HSE06@PBE gives a sheet of 2H-SnS2 (P-3m1) (1 layer) a calculated bandgap of 2.4 eV. When SnS2 (P-3m1) is measured, the band gap is 2.27 eV (monolayer). DFT (PBE) predicts that chlorine substituting for selenium in Li4BaSe2I2 (P4/mmm) (12.5% Cl) has a lattice constant a of 4.819 Å, a lattice constant c of 11.80 Å, an average distance from the impurity site to the 4 nearest atoms of 2.604 Å and a volumetric strain based on volume per atom of -0.709 %. PET-OMAD-S (machine-learned potential) predicts that orthorhombic tungsten hemicarbide has a formation energy from the elements of -0.1 eV/atom. In the lab, W2C (phase not stated) shows a formation enthalpy of -6.3 kcal/mol (298 K, combustion calorimetry). DFT-LDA predicts that the (100) surface plane of ZnSiO3 (zinc metasilicate) (C2/m) (11.8 Å film) has a VBM depth below vacuum of 6.8 eV. DFT (PBEsol) predicts that tellurium substituting for sulfur (next to 3 Cd and 3 Zn) in MgCdZnS3 (P3m1) (1 in 12) has a calculated E_LUMO − E_HOMO of 0.153 eV. DFT-LDA gives phosphorus substituting for selenium in Mo2S3Se (P3m1) (1 in 4) a calculated largest energy gap near the Fermi level of 0.433 eV and a calculated E_LUMO − E_HOMO of 0.000 eV. Measurements on Mo2S3Se (alloy, P63/mmc) find an optical gap of 1.79 eV (1 layer, photoluminescence). HSE06 hybrid DFT predicts that Al8As3PSb4 (I-4m2) has a calculated bandgap of 1.4 eV. HSE06 hybrid DFT gives the (101) surface of rutile TiO2 (P42/mnm) (12.5 Å film) an electron affinity (EA) of 4.2 eV. As measured, TiO2 (rutile, P42/mnm) has an electron affinity of 3.9 eV (approximate). PET-MAD-S 1.6 (machine-learned potential) predicts that MgLu2 (R32) has an elastic constant C44 of 15.15 GPa, a Γ-point frequency of the computational cell's topmost phonon branch of 198.1 cm-1, a νH of 0.374, a longitudinal sound velocity vl (polycrystalline) of 2.769 km s⁻¹, a vt (polycrystal) of 1.242 km s⁻¹ and an elastic-constant Debye temperature TD of 139.8 K. r2SCAN meta-GGA predicts that a substitutional antimony impurity in a sheet of P (elemental phosphorus) (1 in 32) (remark: doubtful) has an electron affinity (EA) of 4.3 eV. DFT (PBEsol) gives NbW3Ti2C6 (C2/m) a density of states within about 0.4 eV of the Fermi energy of 0.357 states/eV per atom. DFT (PBEsol) gives the neutral lanthanum vacancy in hexagonal lanthanum(III) oxide (30-atom cell) an average outward displacement of the defect's nearest neighbors of 0.330 Å and a maximum atomic displacement in the host lattice of 0.901 Å. GFN1-xTB (tight binding) gives phosphorus substituting for carbon in Ge2SiC (Pmm2) (6.25% P) (remark: doubtful: the cells may differ in a second way, such as a distortion that only some of them made, so their differences needn't come from the stated change) a density of states within about 0.4 eV of the Fermi energy of 0.079 states/eV per atom. SCAN predicts that Ba2HfPbO6 (P4/mmm) has a calculated bandgap of 1.9 eV. WC gives Al5P4As (I-4) a calculated bandgap of 1.5 eV. HSE06@PBE gives ZrSiO4 (zirconium(IV) silicate) (F-43m) a calculated bandgap of 6.5 eV. Experiment gives ZrSiO4 (phase not stated) a band gap of 6.5 eV (approximate).